First-principles data

compound  symmetry  case  theory  remark  result  observed
gallium aluminum oxide (GaAlO3)  No. 146  -  PBEsol  -  lattice parameter a 4.911 Å; length of lattice vector c 13.83 Å; calculated density 4.990 g/cm³; average nearest-neighbor distance 1.882 Å; shortest Al–neighbor distance in the first coordination shell 1.851 Å; longest Al–X distance (X = first-shell neighbor) 2.009 Å  -
cubic perovskite MnRbF3  -  -  r²SCAN  -  calculated density 4.345 g/cm³; average nearest-neighbor distance 2.288 Å; lattice parameter a 4.225 Å; mean bond length between the Mn site and its 6 nearest neighbours 2.113 Å  density = 4.32 g/cm³ (perovskite), a = 4.25 Å
Mg3ZnO4  Pm-3m  +1% uniaxial strain along [110]  PBE  -  min. optical phonon freq. at Γ (imag. as negative) 174.2 cm^-1; one-third of the trace of the high-frequency dielectric tensor 3.738; directionally averaged long-wavelength refractive index 1.933  -
tin selenide (SnSe)  -  two-dimensional (2D) nanosheet, +4.8% biaxial strain in its plane  HSE06@PBE  -  CBM depth below vacuum 3.51 eV  -
Al5P4As  No. 82  -  HSE06@PBE  -  theoretical Eg (direct) 2.667 eV  -
rock-salt TiN  Fm-3m  -0.8% uniaxial strain along [111]  LDA  -  volume 9.1 Å^3/atom  unstrained TiN (Fm-3m): volume = 9.49 Å³/atom (diffraction)
scandium gallium nitride (ScGaN2)  No. 166  on the lattice of ScAlN2  PBEsol  without LO-TO splitting  highest phonon wavenumber at q = 0 (without LO–TO splitting) 684 cm^-1  -
Sn3GeO8  No. 25  -  PBE  -  configurational energy (Immm ordering taken as zero) 6.747 meV per atom  -
cubic HfSrO3  No. 221  -  PBEsol  -  theoretical Eg (direct) 3.970 eV  HfSrO3 (Pnma): band gap = 6.1 eV (film, spectroscopic ellipsometry)
nickel oxide (NiO)  No. 166  -  PBE+U  -  elastic stiffness c44 103.5 GPa; maximum site-projected spin moment 1.669 Bohr magnetons; Poisson's ratio from the Hill-averaged bulk and shear moduli 0.277; longitudinal sound speed in the polycrystalline material 7.037 km/s; polycrystalline shear wave velocity 3.909 km/s; Debye temperature from elastic wave velocities 612.5 K  ordered moment = 2 μB (rhombohedral, for Ni, neutron diffraction), Poisson's ratio = 0.28 (single crystal, 298 K, Voigt-Reuss-Hill average of measured pseudocubic elastic constants), longitudinal speed of sound = 6.58 km/s (trigonal, single crystal, 296 K, Hill average from single-crystal constants, ultrasonic pulse), transverse speed of sound = 3.651 km/s (trigonal, single crystal, 296 K, Hill average from single-crystal constants, ultrasonic pulse), Debye temperature = 579.2 K (trigonal, single crystal, 296 K, from elastic constants, ultrasonic pulse)
zirconium hafnium nitride (ZrHfN2)  No. 187  -  PBE  doubtful  avg. Fermi velocity vF 4.742 10⁵ m/s  -
intermetallic MgLiSn  No. 216  +2% uniaxial strain along [111]  LDA  -  density of states within about 0.2 eV of the Fermi energy 0.427 states/eV per atom; avg. Fermi velocity vF 8.398 10⁵ m/s; total energy per atom referenced to zero strain 1.228 meV per atom; stress along the uniaxial loading direction (positive for tension) 0.912 GPa  -
CuGaBTe4  I-4  -1% uniaxial strain along [001]  PBE  -  lattice parameter a 5.555 Å; length of lattice vector c 11.94 Å; calculated density 5.899 g/cm³; average nearest-neighbor distance 2.391 Å; shortest Te–neighbor distance in the first coordination shell 2.299 Å; longest Te–X distance (X = first-shell neighbor) 2.661 Å  -
intermetallic Mn6SnBi  No. 187  -3% biaxial strain in the (11-20) plane, other dimensions held  LDA  doubtful  density of states within about 0.2 eV of the Fermi energy 0.922 states/eV per atom; spin polarization near EF 4.28 %  -
GeSi2  No. 8  at 6 GPa  AM05  -  theoretical electronic band gap 0.31 eV  -
Si2GeO6  No. 21  +0.75% biaxial strain in the (001) plane  PBEsol  -  lattice parameter a 5.181 Å; lattice parameter b 9.115 Å; length of lattice vector c 5.616 Å; calculated density 2.814 g/cm³; average nearest-neighbor distance 1.632 Å; shortest Ge–neighbor distance in the first coordination shell 1.733 Å  -